Calculated properties

As1 Ca1 Mo1 O6 (P312, No. 149), with the lattice vectors of BaMoAsO6 | PET-OMat-S (machine-learned potential) (remark: without LO-TO splitting) | ω_max(Γ): 611 cm-1
BC8 silicon | HSE06 | V/N: 18.1 Å³ per atom [experimental value: volume = 18.26 Å³/atom (diffraction)]
sodium magnesium copper fluoride NaMgCuF6 (P312, No. 149) | r2SCAN | lattice constant a: 5.110 Å | c-axis length: 4.857 Å | volumetric mass density: 3.399 g/cc | ⟨dNN⟩: 1.950 Å
O2 Sb2 Se1 (I4/mmm, No. 139) | PBEsol | V/N: 16.5 Å³ per atom
Sc-Co-In-Ga compound Sc3Co6In2Ga (C2/m, No. 12) | LDA (VWN) | calculated band-gap energy: 0.00 eV
TaP (tantalum phosphide) (I4_1md, No. 109), +1.6% equibiaxial strain in (001), other strain components zero | r2SCAN | energy relative to the unstrained structure: 13.00 meV atom⁻¹ | direction-averaged in-plane stress σip (positive for tension): 7.995 GPa
Ge1 Pd4 Si1 (P4/mmm, No. 123) | r2SCAN-L | V/N: 16.3 Å³ per atom
Al1 F4 Ga3 Se4 (P3m1, No. 156) | r2SCAN+D3(BJ) (remark: without LO-TO splitting) | ω_max(Γ): 813 cm-1
W-Mo-Ru compound W3MoRu2 (P4/mmm, No. 123) | SCAN | D(E) averaged from about 0.2 eV below to about 0.2 eV above EF: 1.026 states/eV per atom
V-Ir compound VIr (Pm-3m, No. 221) | PBEsol | formation energy: -0.21 eV atom⁻¹
GaAlP2 (P-4m2), +3% uniaxial strain along [100], other dimensions held | PBEsol | ⟨dNN⟩: 2.375 Å | shortest Al–neighbor distance in the first coordination shell: 2.375 Å | d_max from Al to its first coordination shell: 2.397 Å
V-Ni-Pt compound VNiPt2 (P4/mmm, No. 123) | r2SCAN | D(E) averaged from about 0.2 eV below to about 0.2 eV above EF: 0.877 states/eV per atom | average band velocity magnitude at EF: 2.642 10⁵ m/s | spin polarization near the Fermi level: 88.48 % | largest on-site spin moment: 1.652 μB
cesium lead iodide Cs2PbI4 (C2/m, No. 12) | PBEsol | V/N: 46.1 Å³ per atom
Al3 As1 Ga2 P4 (Imm2, No. 44), +2.4% equibiaxial strain in (010), other strain components zero | r2SCAN | ε(0): 10.9
Mo4ZnGeC2 (P-6m2) | LDA | D(E) averaged from about 0.2 eV below to about 0.2 eV above EF: 0.475 states/eV per atom
GePb5C2 (P3m1) | PBEsol | V/N: 25.2 Å³ per atom